Within G0W0 from r2SCAN, RbBiInCl6 in F-43m is found to have a band narrowing at E_F from r2SCAN to G0W0 of -6 %, a r2SCAN+G0W0 occupied QP bandwidth of 0.89 eV and a quasiparticle renormalization factor Z at E_F from G₀W₀ on top of r²SCAN of 0.64.

Within AMSET without the carriers' screening of phonons (r2SCAN's bands fitted to HSE06's, with spin-orbit coupling), Hg2 In1 Li1 Te4 in I-4 (temperature: 600, bands: hse06, carriers: holes, doping: 19) is found to have a hole mobility at 600 K (AMSET) of 18 cm²/Vs, a second-best-axis μ_p at 600 K computed with AMSET of 18 cm²/Vs, a fraction of hole scattering due to polar phonons in the pure crystal at 600 K of 96 %, a 1/τ_POP (holes, pure crystal, 600 K) of 167.0 per ps, an AMSET carrier mobility at a p-type doping level of 10¹⁹ cm⁻³ and T = 600 K of 17 cm²/Vs and an AMSET-predicted p-type electrical conductivity at a carrier density of 10¹⁹ cm⁻³ and T = 600 K of 27 S/cm.

Within r2SCAN+U, NaCu3Ti2O6 in C2/m is found to have a calculated density of 4.71 g cm⁻³ and a ΔE vs. competing phases of 2 meV atom⁻¹.

Within Boltzmann equation in r2SCAN+rVV10, with Te's mass set to 79, Be3TeSe2 in Imm2 (temperature: 300, mass of: Te, mass: 79.0) is found to have an average lattice thermal conductivity at 300 K (BTE, r2SCAN) with the atomic mass of one element changed of 79.02 W/(m·K), a r2SCAN Boltzmann-transport lattice thermal conductivity κ_l along the best-conducting direction at 300 K after mass substitution on one element of 82.93 W/(m·K), a minimum over directions of the lattice thermal conductivity κ_l at 300 K from r2SCAN Boltzmann transport with mass substitution on one element of 75.74 W/(m·K), a lattice thermal conductivity anisotropy κ_max/κ_min at 300 K with one element's mass changed (BTE, r2SCAN) of 1.09, a r2SCAN BTE isotope-pure κ_ph at T = 300 K, averaged over directions, with one element assigned a different mass of 159.37 W/(m·K) and an average frequency-normalised phonon broadening at 300 K from Boltzmann transport in r2SCAN with a modified mass for one element of 0.19 %.

MgPtO3 in R3c (temperature: 300) was studied in Boltzmann equation in PET-MAD, on a structure that the potential relaxed and DFT didn't, where its mean LTC at 300 K (phonon Boltzmann equation, machine-learned force field) equals 40.01 W/(m·K), its lattice thermal conductivity along the most conductive direction at 300 K from the Boltzmann transport equation with a machine-learned potential equals 45.05 W/(m·K), its lattice contribution to the thermal conductivity at 300 K, minimized over direction (Boltzmann equation, ML interatomic potential) equals 37.49 W/(m·K), its κ_ph anisotropy ratio (max/min, 300 K, MLFF + BTE) equals 1.20, its isotropic average of κ_l at 300 K in the absence of isotopic disorder (MLFF-based Boltzmann transport calculation) equals 40.65 W/(m·K) and its mean ratio of phonon linewidth to phonon frequency at 300 K from the Boltzmann equation with MLIP force constants equals 0.60 %.

Within r2SCAN's bands fitted to HSE06's (with spin-orbit coupling), Au1 Ga1 Ti1 in F-43m (temperature: 300, bands: hse06, carriers: holes, doping: 19) is found to have a band gap used in the calculation (HSE06 with spin-orbit coupling) of 0.90 eV.

Within G0W0 from r2SCAN, Cl2 F24 In4 P4 Sn1 in C2 (gap: G0W0) is found to have a calculated minimum direct G0W0 band gap without excitonic effects of 7.27 eV.

Within hybrid DFT (HSE06), O3 Sr1 Ti1 in R-3c is found to have a volume of 11.8 Å³/atom. As measured, O3 Sr1 Ti1 (Pm-3m) has a volume of 11.91 Å³/atom (diffraction).

Within hybrid DFT (HSE06), Sr2Pb3Si3O11 in P-6 is found to have a calculated direct gap E_g^dir of 4.18 eV and a calculated band gap with SOC of 4.06 eV.

Fe1 O3 Y1 in R3c was studied in r2SCAN+U, where its maximum local moment m_max equals 3.91 μB, its J_s equals 0.00 T and its energy by which FM order is favored over the best competing order equals -205 meV per magnetic atom. As measured, Fe1 O3 Y1 (orthoferrite (perovskite), Pnma) has a saturation magnetisation of 0.0106 T (298 K, weak net moment of canted antiferromagnet).

The (10-10) surface of Y3GaN2 in P63/mmc was studied in DFT (r2SCAN), where its electron work function equals 2.55 eV.

Within DFT (r2SCAN), Ca2C12HF in P-6m2 is found to have a volume of 10.2 Å³/atom.

C3 Y4 in I-43d was studied in TASK, where its calculated band gap E_g equals 1.08 eV.

Al4 B2 Mo2 Ru1 in Pmmn was studied in a learned potential, at 300 K with vibrations, on a structure that the potential relaxed and DFT didn't, where its vibrationally corrected equilibrium volume at 300 K (machine learning interatomic potential) equals 12.34 Å³/atom.

orthorhombic ZnGeN2 was studied in DFT (r2SCAN), where its volume equals 11.4 Å³/atom. As measured, it has a volume of 11.40 Å³/atom (diffraction).

Within r2SCAN+rVV10, F3 Pb1 Tl1 in Pm-3m is found to have a bulk elastic modulus of 50 GPa.